crystal; symmetry; case; functional; result
LiAgI2; Pna21; -; r²SCAN+rVV10; B_0 22 GPa
BaNb2O5; Cmmm; -; r2SCAN; "photon-energy span of the optically clear window above the lowest-lying plasmon mode 1.56 eV; energy width of the hyperbolic regime 1.29 eV; CIELAB chroma 26; color coordinate L* 69; colour coordinate a* -9; CIE b* 24"
Li4(BH4)Cl3; P31c; -; r²SCAN, for one domain at 0 K; magnitude of the longitudinal piezoelectric coefficient d_33 along c 16.7 pC/N
LiMg2Au; Fm-3m; pH: 7; a Pourbaix diagram (r²SCAN, with tabulated energies of ions and oxides); "Gibbs free energy relative to the stable Pourbaix phases at 1.23 V and pH 7 3.91 eV per atom; fraction of non-O, non-H atoms dissolved or released as gas at pH 7 and 1.23 V 75 %; Pilling–Bedworth ratio for the O-containing solids formed at pH 7 and 1.23 V 0.0"
Tc2SeS3; Imm2; -; r2SCAN; "D_calc 5.63 g/cm3; ΔE vs. competing phases 27 meV/atom; E_coh 4.66 eV per atom"
GaSCl; Pnma; -; r²SCAN+rVV10; formation energy from the elements -1.05 eV per atom
KBaTa2O6; Fm-3m; -; r2SCAN; "photon-energy span of the optically clear window above the lowest-lying plasmon mode 2.75 eV; energy width of the hyperbolic regime 0.00 eV; CIELAB chroma 41; color coordinate L* 17; colour coordinate a* 37; CIE b* -18"
CuZnSn3P5; C2; -; a learned potential, on a structure that the potential relaxed and DFT didn't; "equilibrium volume V_0 from ML force field relaxation only (no DFT relaxation) 22.32 Å³/atom; MLFF formation energy E_form of the MLFF-optimised structure without DFT re-optimisation -0.153 eV per atom; MLP-predicted formation energy with respect to competing phases for a structure relaxed by the MLP only, without DFT 12 meV/atom"
Be2Al2S5; C2; -; r2SCAN; "D_calc 2.35 g/cm3; ΔE vs. competing phases 29 meV/atom; E_coh 4.50 eV per atom"
2H-niobium diselenide; P6_3/mmc; -; r2SCAN; "energy width of the hyperbolic regime 0.00 eV; CIELAB chroma 7; color coordinate L* 64; colour coordinate a* -2; CIE b* -7; integrated solar absorptance A_sol of an optically flat surface 67 %"
TlRa2AgTe4; I-42m; -; r2SCAN; magnetization M 0.00 μB per atom
ScIrTe; F-43m; -; r²SCAN+rVV10; magnetization M 0.00 μB per atom